First-principles data

## CsRb3Co2O4 [Amm2]
r2SCAN results
formation energy: -1.30 eV/atom

## LaPt [Cmcm]
PBEsol results
computed band gap: 0.00 eV
expt.: band gap 0 eV (a metal, no gap)

## Ag3SeF [R3], on the lattice of Ag3SF
PBEsol results
remark: doubtful
mean electronic relative permittivity: 10.01
long-wavelength refractive index (mean over directions): 3.164

## K3NaS4O10 [Pm]
PBEsol results
remark: without LO-TO splitting
highest zone-center phonon: 1156 cm-1

## Mg4Au4GaHg3 [P-43m]
HSE06 results
bulk modulus: 64 GPa

## BaAgSb [P-6m2]
r2SCAN results
shear modulus (Hill average): 26.32 GPa
Young's modulus (Hill average): 65.74 GPa
elastic constant C11: 98.99 GPa
elastic constant C12: 36.45 GPa
elastic constant C13: 16.59 GPa
elastic constant C33: 67.86 GPa

## TiIr2Zn [P4/mmm]
PET-OMAD-S (machine-learned potential) results
elastic constant C44: 126.9 GPa
Poisson's ratio (Hill average): 0.360
longitudinal speed of sound in a polycrystal: 4.666 km/s
transverse speed of sound in a polycrystal: 2.184 km/s
elastic Debye temperature: 304.4 K

## ZrPd6Pt2 [Immm]
PET-OMat-S (machine-learned potential) results
shear modulus (Hill average): 61.42 GPa
Young's modulus (Hill average): 165.4 GPa
highest zone-centre vibration of the computed cell: 192.5 cm⁻¹
energy of mixing from ZrPt8 and ZrPd8 in the I4/mmm structure: -7.820 meV/atom
Poisson's ratio (Hill average): 0.347
longitudinal speed of sound in a polycrystal: 4.478 km/s

## MgAgP [P4/nmm]
PBEsol results
formation energy: -0.31 eV/atom

## cubic tantalum monocarbide, +4.5% uniaxial strain along [110]
PBEsol results
resistivity at 300 K: 17.7 μΩ cm
expt.: unstrained TaC (fcc, Fm-3m): resistivity 30 μΩ cm (pyrolytic deposit)

## W5Fe [P4/mmm]
HSE06 results
bulk modulus: 286 GPa

## CaZnGa2Al [I-4m2], -1.5% biaxial strain in the (001) plane
r2SCAN results
volume: 18.6 Å³/atom

## Mg4HfSnO8 [F-43m]
r2SCAN results
lattice constant a: 8.588 Å
density: 5.478 g/cm³
mean distance to the nearest neighbour: 1.999 Å

## KPdO6Br [P312]
r2SCAN results
remark: without LO-TO splitting
highest zone-center phonon: 670 cm-1

## ScAg2In [Fm-3m]
PBEsol results
volume: 18.6 Å³/atom
expt.: volume 18.97 Å³/atom (diffraction)

## Mg2HfZr3In6 [I4mm], at 3 GPa
PET-OMAD-S (machine-learned potential) results
volume: 20.6 Å³/atom

## HfZrAu2 [Pmmm]
HISS results
remark: without LO-TO splitting
highest zone-center phonon: 181 cm-1

## MgSc2Ag [Fm-3m]
PBEsol results
volume: 20.7 Å³/atom

## CsMgAgO2 [Cmme]
r2SCAN results
computed band gap: 1.72 eV

## Ga2CS [I-42d]
OFR2 results
volume: 15.6 Å³/atom

## InAlAsP [Pmmn]
PBEsol results
remark: without LO-TO splitting
highest zone-center phonon: 300 cm-1

## LiAlSn2O6 [R3]
r2SCAN results
lattice constant a: 5.120 Å
lattice constant c: 13.96 Å
density: 5.777 g/cm³
mean distance to the nearest neighbour: 1.940 Å

## VP2 [P6/mmm]
PBEsol+DMFT results
largest lasting moment of a d shell in the paramagnet: 0.458 μB
largest instantaneous moment of a d shell: 1.923 μB
mass enhancement of the quasiparticles: 1.349

## GeV2C2Sn [P3m1]
TPSS results
remark: doubtful: it includes the strain energy of another functional's geometry
formation energy: 0.64 eV/atom

## B-tantala [C2/c], -0.5% biaxial strain in the (001) plane
r2SCAN+SOC results
volume: 11.9 Å³/atom
expt.: unstrained Ta2O5 (Pmmm): volume 12.73 Å³/atom (diffraction)

## MgHgTe2 [Pmn21]
PBEsol results
remark: without LO-TO splitting
highest zone-center phonon: 252 cm-1

## YAgS2 [P2/m]
PBEsol results
hole mass (harmonic mean over directions): 0.413 m_e
shear modulus (Hill average): 23.00 GPa
Young's modulus (Hill average): 61.39 GPa
Poisson's ratio (Hill average): 0.335
longitudinal speed of sound in a polycrystal: 4.368 km/s

## BaSr2Au3O6 [C2/m]
PBEsol results
computed band gap: 0.00 eV

## In2SnS [R-3m]
r2SCAN results
volume: 25.3 Å³/atom

## Pd10MgZn [C2/m]
MACE-MPA-0 (machine-learned potential) results
shear modulus (Hill average): 43.38 GPa
Young's modulus (Hill average): 117.6 GPa
Poisson's ratio (Hill average): 0.355
longitudinal speed of sound in a polycrystal: 4.327 km/s
transverse speed of sound in a polycrystal: 2.049 km/s
elastic Debye temperature: 275.6 K

## Li4H2O2BrCl [Pm]
HSE06+BSE results
refractive index at 589 nm with excitons: 1.881

## gallium(III) oxide [R-3]
r2SCAN results
lowest optical phonon at the zone centre (negative if imaginary): 135.0 cm⁻¹
mean lattice thermal conductivity at 300 K: 7.564 W/(m K)
lattice thermal conductivity across the c axis at 300 K: 8.246 W/(m K)
lattice thermal conductivity along the c axis at 300 K: 6.199 W/(m K)
mean lattice thermal conductivity at 300 K with a single isotope of each element: 7.589 W/(m K)
expt.: Ga2O3 (β, C2/m): thermal conductivity 21 W/(m K), thermal conductivity 0.2 W/(cm K)